r²SCANh gives orthorhombic Ta₂CaO₆ a mean atomic volume of 12.3 Å³/atom. In experiments on it, the volume is 12.41 Å³/atom (diffraction).
vdW-DF-cx predicts that cubic calcium boride CaB₆ (space group No. 221) has a mean atomic volume of 10.1 Å³/atom. In the lab, it shows a volume of 10.17 Å³/atom (diffraction).
BLYP gives cubic cerium ruthenium phosphide CeRu₄P₁₂ (space group No. 204) a mean atomic volume of 16.5 Å³/atom.
revPBE predicts that KCu3S2 (space group C2/m) has a mean atomic volume of 19.1 Å³/atom. In experiments on it, the volume is 18.23 Å³/atom (diffraction).
HSE06 predicts that fluorite UO₂ has a mean atomic volume of 13.6 Å³/atom. Experiment gives UO2 (Fm-3m) a volume of 13.63 Å³/atom (diffraction).
SCAN predicts that monoclinic MnSiO₃ (space group No. 14) has a mean atomic volume of 11.5 Å³/atom. Experiment gives it a volume of 11.39 Å³/atom (diffraction).
LAK gives HgSO4 (space group Pmn21) a mean atomic volume of 13.1 Å³/atom. Experimentally, it has a volume of 12.59 Å³/atom (diffraction).
RPBE predicts that Heusler MnRu₂Ge has a mean atomic volume of 13.8 Å³/atom.
optB86b-vdW gives chalcopyrite GaCuSe₂ (space group No. 122) a mean atomic volume of 22.2 Å³/atom. Measurements on it find a volume of 21.76 Å³/atom (293 K, diffraction).
LDA predicts that B3 BeS has a mean atomic volume of 13.8 Å³/atom.
PBEsol gives alpha-SrSiO₃ (space group No. 15) a mean atomic volume of 14.8 Å³/atom. In the lab, it shows a volume of 14.87 Å³/atom (293 K, diffraction).
rVV10 predicts that Ba3Sr2Ti5O15 (space group C2/m) has a mean atomic volume of 12.8 Å³/atom.
MS2 predicts that RuO2 (space group P42/mnm) has a mean atomic volume of 10.4 Å³/atom. As measured, it has a volume of 10.46 Å³/atom (diffraction).
HSE06 gives tetragonal Cs₅P₅Se₁₂ (space group No. 81) a mean atomic volume of 35.9 Å³/atom. Experiment gives it a volume of 33.46 Å³/atom (292 K, diffraction).
r²SCAN0 gives CsOs2O6 (space group Fd-3m) a mean atomic volume of 14.3 Å³/atom.
MS2 gives B2 TlBr a mean atomic volume of 31.1 Å³/atom. In the lab, it shows a volume of 31.52 Å³/atom (diffraction).
LAK predicts that Yb (space group Fm-3m) has a mean atomic volume of 36.8 Å³/atom. In the lab, Yb (P63/mmc) shows a volume of 41.63 Å³/atom (diffraction).
BEEF-vdW predicts that orthorhombic barium mercury selenide BaHgSe₂ (space group No. 26) has a mean atomic volume of 33.3 Å³/atom. In experiments on it, the volume is 30.76 Å³/atom (153 K, diffraction).
LDA gives AuBe5-type Ni₅Zr a mean atomic volume of 11.7 Å³/atom.
rVV10 predicts that half-Heusler SnNiTi has a mean atomic volume of 17.8 Å³/atom. In the lab, SnNiTi (F-43m) shows a volume of 17.44 Å³/atom (diffraction).
r²SCAN0 gives argyrodite (Ag₈GeS₆) a mean atomic volume of 20.3 Å³/atom. Experimentally, it has a volume of 19.99 Å³/atom (diffraction).
r²SCAN+D3 predicts that cubic Y-Cu compound YCu (space group No. 221) has a mean atomic volume of 20.3 Å³/atom.
PBE0 gives WCl4 (space group C2/m) a mean atomic volume of 28.7 Å³/atom.
r²SCAN-L predicts that AlB2-type ZrB₂ has a mean atomic volume of 10.3 Å³/atom. In experiments on ZrB2 (P6/mmm), the volume is 10.18 Å³/atom (diffraction).
PBEsol gives zinc-blende ZnSe a mean atomic volume of 22.4 Å³/atom. When it is measured, the volume is 22.76 Å³/atom (diffraction).
HSE06 gives B19 PdTi a mean atomic volume of 15.6 Å³/atom. In the lab, PdTi (Pm-3m) shows a volume of 16.08 Å³/atom (diffraction).
vdW-DF-cx predicts that cotunnite-type CaH₂ (space group No. 62) has a mean atomic volume of 11.6 Å³/atom. In experiments on it, the volume is 11.98 Å³/atom (diffraction).
HSE06+D3 predicts that cubic yttrium platinum antimonide YPtSb (space group No. 216) has a mean atomic volume of 22.5 Å³/atom. Experimentally, it has a volume of 23.05 Å³/atom (diffraction).
optB86b-vdW predicts that γ-CuTi-type AgZr has a mean atomic volume of 19.8 Å³/atom. Measurements on AgZr (P4/nmm) find a volume of 19.85 Å³/atom (diffraction).
PBEsol predicts that orthorhombic LaFeO3 (space group Pnma) has a mean atomic volume of 11.2 Å³/atom. Measurements on it find a volume of 12.11 Å³/atom (diffraction).
r²SCAN+rVV10 gives orthorhombic SiP a mean atomic volume of 20.8 Å³/atom. Experimentally, SiP (Cmc21) has a volume of 20.64 Å³/atom (293 K, diffraction).
RPBE gives β-SrCN2 (space group R-3m) a mean atomic volume of 18.2 Å³/atom. Experimentally, it has a volume of 17.12 Å³/atom (293 K, diffraction).